First-principles data

[r2SCAN+rVV10] BaMg2Au3 [P4/mmm]: mean atomic volume = 21 A^3/atom
[r²SCAN] SnZn3 [Pm-3m, cubic]: mean atomic volume = 18 A^3/atom
[TM] ScZrN2 [P4/mmm, tetragonal]: mean atomic volume = 12 A^3/atom
[r2SCAN+D3(BJ)] InGa3Te2Se2 [Cm]: mean atomic volume = 29 A^3/atom
[HSE06] Sr6AsP2At3 [C2/m, monoclinic], C2/m site ordering, fraction of unlike pairs = 33%: mean atomic volume = 36 A^3/atom
[PET-MAD-S 1.6 (machine-learned potential)] ScBiO3 [Cc, monoclinic]: mean atomic volume = 14 A^3/atom; vs experiment: ScBiO3 (C2): volume 13.73 Å³/atom (diffraction)
[BEEF-vdW] CoIr3Ge2 [P-6m2, hexagonal]: mean atomic volume = 14 A^3/atom
[r²SCAN] MgTl2CdF6 [P4/mmm, tetragonal]: mean atomic volume = 15 A^3/atom